compound; space group; system; functional; remark; result; measured
Pb7Se5Te2; R-3m; -; r²SCAN0+SOC; -; calculated min. direct gap 0.750 eV; -
CaAl2Se4; I-4; -; SOGGA; doubtful: it relaxed to a cell whose proportions differ from the given one's by over 8%; "lowest ω_opt(Γ) (< 0 if imaginary) 78.95 cm^-1; ⟨ε∞⟩ 6.325; directionally averaged long-wavelength refractive index 2.515; linear birefringence (e-ray index minus o-ray index) -0.130"; -
indium(III) phosphate (InPO4); Cmmm; -; DFT (PBEsol); -; volume per atom 10.0 A^3/atom; InPO4 (Cmcm): volume 11.75 Å³/atom (diffraction)
ordered Ba0.5Ca0.5Mo2O4; Amm2; +3.6% strain applied along the [001] axis; DFT (PBEsol); -; "mean density of states in a window of roughly ±0.4 eV centred on EF 0.310 states/eV per atom; energy difference ΔE with respect to the unstrained lattice 11.49 meV/atom; uniaxial stress (tension positive) 8.860 GPa"; -
AlVGe; P4/nmm; -; optPBE-vdW; -; E_f -0.24 eV/atom; -
purple plague (AuAl2); Fm-3m; -1.2% biaxial strain in the (001) plane; EAM (force field); without LO-TO splitting; highest-frequency Γ mode without LO–TO splitting 195 cm^-1; -
ordered Nb0.5Ta0.5WSi; Fmm2; -; PET-OMat-S (machine-learned potential); -; E_f -0.36 eV/atom; -
Cr2MoVN4; P3m1; +2.4% isotropic strain within the (0001) plane; MACE-MPA-0 (machine-learned potential); -; "energy difference ΔE with respect to the unstrained lattice 15.97 meV/atom; average of the two in-plane principal stresses (tension taken as positive) 11.34 GPa"; -
Sn4HgPbS2Te4; Cm; -; r2SCAN meta-GGA; -; lowest ω_opt(Γ) (< 0 if imaginary) 27.75 cm^-1; -
LaCu2Ag3; P6/mmm; -; HSE03+SOC; -; calculated band gap Eg 0.00 eV; -
Co4CuAgAl4; Pm; -; EAM (force field); doubtful: it relaxed to a cell whose proportions differ from the given one's by over 8%; "shear modulus (VRH average) 41.66 GPa; E_Hill 111.0 GPa; maximum zone-centre vibrational frequency of the computational cell 353.3 cm^-1; energy relative to the composition-weighted average of Co2AgAl2 and Co2CuAl2 in their R3m forms 1.829 meV/atom; Poisson's ratio (Voigt–Reuss–Hill average) 0.333; longitudinal acoustic velocity (polycrystalline average) 5.210 km/s"; -
HfTiSnO6; P312; -; PET-OMAD-S+D3(BJ) (machine-learned potential); -; volume per atom 11.2 A^3/atom; -
Na2HgBr2I2; P1; -; HSE06 hybrid DFT; -; calculated min. direct gap 3.453 eV; -
magnesium metatitanate (MgTiO3); Pm-3m; -; HSE06+BSE; doubtful: the reference from which the result counts may be unsound; lowest direct exciton binding energy 0.366 eV; -
M-LiTa3O8; -; -; HSE06+BSE; -; "lowest direct exciton binding energy 0.519 eV; n(589 nm) with excitonic effects 2.319"; -
FeHfF6; R-3m; -; DFT (PBEsol); -; "near-EF spin polarization -100 %; maximum local spin moment 3.550 μ_B"; -
MgNbCo2; P4/mmm; lattice fixed to that of MgNbPt2; DFT (PBEsol); -; lowest ω_opt(Γ) (< 0 if imaginary) 60.57 cm^-1; -
TiTaMnIr; F-43m; -; rMS-RPBEl; -; volume per atom 14.6 A^3/atom; -
HgMn3STe3; Amm2; -; MACE-MPA-0 (machine-learned potential); not the ground state; lowest ω_opt(Γ) (< 0 if imaginary) 20.27 cm^-1; -
MgPbP2O8; C2/m; -; PET-OMAD-S (machine-learned potential); -; volume per atom 12.1 A^3/atom; -
CdInGaTe2S2; P1; -; DFT (PBEsol); -; E_f -0.47 eV/atom; -
V5Al; Cmmm; under 10 GPa; HSE06 hybrid DFT; -; calculated band gap Eg 0.00 eV; -
Ti3Si3Mo2Ru4; I4/mmm; -; r²SCAN+SOC; -; volume per atom 13.7 A^3/atom; -
SnZr3SeTe7; Pm; -; r2SCAN meta-GGA; doubtful: it includes the strain energy of another functional's geometry; E_f -0.87 eV/atom; -